Computed values

formula; symmetry; system; theory; remark; result; observed
L12 Fe3Ge; -; point defect Ti_Ge, substituted fraction x = 1/8; N12; doubtful; "DOS within ~0.4 eV of E_F 0.960 states/eV per atom; spin polarization near the Fermi level -47.37 %; total magnetic moment per cell 48.57 μ_B; highest spin magnetic moment among all atomic sites 2.096 μ_B"; -
Pd4Cu5; I4/mmm; -; HSE06 hybrid DFT; -; DOS within ~0.2 eV of E_F 0.258 states/eV per atom; -
monoclinic Li5PbNb2O8; P2, monoclinic; dopants far apart; PBEsol+DMFT; -; "highest long-lived on-site d-electron moment in the paramagnetic (PM) phase 0.359 μ_B; maximum instantaneous local moment of a d shell 1.447 μ_B"; -
rhombohedral Ag4Cu3Al(11-20) slab; R3m, rhombohedral; film 5.6 angstroms in thickness; r2SCAN meta-GGA; -; specific surface energy 1.14 J/m2; -
cubic WPd12; Im-3, cubic; point defect Co_Pd, substituted fraction x = 1/24; SOGGA; doubtful: it includes the strain energy of another functional's geometry; substitution energy E_sub 0.60 eV; -
ilmenite-type calcium metastannate(11-20) slab; -; film 11.0 angstroms in thickness; BLYP; doubtful: it includes the strain energy of another functional's geometry; specific surface energy 0.94 J/m2; -
orthorhombic HgNO3I; Pnma, orthorhombic; atomically thin sheet, 2-layer slab; HSE06+D3; -; ionisation energy 7.70 eV; -
orthorhombic W4Mo4Cr(010) slab; Fmmm, orthorhombic; film 9.3 angstroms in thickness; HSE06 hybrid DFT; -; WF 4.27 eV; -
tetragonal Mg2Pd2Pt4B; I4/mmm, tetragonal; -; sX-LDA; doubtful: it includes the strain energy of another functional's geometry; formation energy referenced to the Fm-3m phases of Mg2Pt6B and Mg2Pd6B -19.03 meV/atom; -
trigonal In4Ga2Te3Se3; P3m1, trigonal; neutral point defect V_Se (site 3 of 3), supercell of 36 atoms; HSE06+D3(BJ); -; "theoretical largest spacing between adjacent energy levels near the Fermi level 0.688 eV; theoretical highest occupied to lowest unoccupied eigenvalue gap 0.688 eV"; -
monoclinic Sc3Ti2TaN6; C2/m, monoclinic; point defect W_Ti, substituted fraction x = 1/6; r2SCAN meta-GGA; -; DOS within ~0.4 eV of E_F 0.324 states/eV per atom; -
wurtzite carborundum; -; point defect Au_Si, dopant: Au, 2.78%; r2SCAN meta-GGA; doubtful; total magnetic moment per cell 3 μ_B; -
BaSrSeTe; R3m; (11-20) surface, 9.3 Å film; PET-OMAD-S (machine-learned potential); -; specific surface energy 0.57 J/m2; -
trigermanium tetranitride (Ge3N4); -; (0001) surface slab, t ≈ 8 Å, outermost N atoms replaced with As; r2SCAN meta-GGA; -; electron affinity 4.59 eV; -
rhombohedral YScAl2N4; R3m, rhombohedral; point defect Sr_Y, substituted fraction x = 1/4; HSE06 hybrid DFT; doubtful: it includes the strain energy of another functional's geometry; substitution energy E_sub 4.90 eV; -
monoclinic YTiCu3Pd3; Pm, monoclinic; -; WC; -; theoretical VBM–CBM gap 0.00 eV; -
3R-silver aluminium oxide; -; point defect Cu_Al, substituted fraction x = 1/7; OFR2; -; "theoretical largest spacing between adjacent energy levels near the Fermi level 0.660 eV; theoretical highest occupied to lowest unoccupied eigenvalue gap 0.577 eV"; undoped AgAlO2 (R-3m): optical gap = 3.6 eV (powder, diffuse reflectance)
ordered Ba0.75Sr0.25; -; (001) surface slab, ~14 Å slab cut parallel to the {110} planes of the cubic parent structure; PBEsol+D3; -; DOS within ~0.2 eV of E_F 1.319 states/eV per atom; -
Ga7P2As4Sb; Cm; neutral Ga-on-As antisite (site 4 of 4), 42-atom cell, from the pure elements; r2SCAN meta-GGA; -; ΔE_f 2.20 eV; -
Fe8Al2Si; C2/m; (100) surface, 5.0 Å film; HISS; -; theoretical VBM–CBM gap 0.00 eV; -
LaCoAs2; P4/nmm; neutral Co vacancy, 32-atom cell; r2SCAN meta-GGA; doubtful; "mean outward NN displacement Δr around the defect -0.074 Å; maximum displacement of a host atom from its unrelaxed position 0.093 Å"; -
monoclinic ZrTi2Al5; C2/m, monoclinic; -; GGA-PBEsol; doubtful: it relaxed to a cell whose proportions differ from the given one's by over 8%; DOS within ~0.4 eV of E_F 0.530 states/eV per atom; -
tetragonal ordered PbSe0.5Te0.5; I4_1/amd, tetragonal; -; r2SCAN meta-GGA; -; "threshold energy for strong absorption (10 per micrometer) 1.594 eV; optical reflectance for 589 nm light 59.74 %; optical constant n at 589 nm 6.688; extinction coefficient k at 589 nm 2.708; optical constant n at 193 nm 1.073; extinction coefficient k at 193 nm 1.181"; -
VSnS2Se2; Cm; -; rVV10; -; "DOS within ~0.4 eV of E_F 0.556 states/eV per atom; spin polarization near the Fermi level 42.07 %; highest spin magnetic moment among all atomic sites 0.798 μ_B"; -
RhGaSe3; -; point defect Zn_Ga in a sheet, substituted fraction x = 1/4; HSE12s; doubtful: the run may have ended in a false, metastable or unconverged electronic or spin state; "theoretical largest spacing between adjacent energy levels near the Fermi level 1.537 eV; total magnetic moment per cell 0.000 μ_B; highest spin magnetic moment among all atomic sites 0.000 μ_B"; -
cubic TiFe4In; F-43m, cubic; neutral point defect Ti_In, supercell of 24 atoms; r2SCAN meta-GGA; doubtful; "mean outward NN displacement Δr around the defect -0.019 Å; maximum displacement of a host atom from its unrelaxed position 0.025 Å"; -
delafossite PdCoO2; R-3m, rhombohedral; point defect Na_Pd, substituted fraction x = 1/7; PBEsol+DMFT; -; "highest long-lived on-site d-electron moment in the paramagnetic (PM) phase 0.060 μ_B; maximum instantaneous local moment of a d shell 1.055 μ_B"; -
orthorhombic Ca2PdPtAu2Al4; Amm2, orthorhombic; -; r²SCAN-L; -; average volume per atom 19.7 A^3/atom; -
rhombohedral Hf5Al2N3; R-3m, rhombohedral; -; OFR2; -; DOS within ~0.4 eV of E_F 0.330 states/eV per atom; -
tetragonal TiAg4(100) slab; I4/m, tetragonal; film 12.8 angstroms in thickness; r²SCAN+SOC; doubtful: it includes the strain energy of another functional's geometry; specific surface energy 1.64 J/m2; -
Nb3Ge2; P4/mbm; (100) surface, 6.8 Å film; optB88-vdW; -; DOS within ~0.2 eV of E_F 1.050 states/eV per atom; -
tetragonal V5Al4(110) slab; I4/mmm, tetragonal; film 6.1 angstroms in thickness; r²SCAN+D3(BJ); -; DOS within ~0.2 eV of E_F 0.678 states/eV per atom; -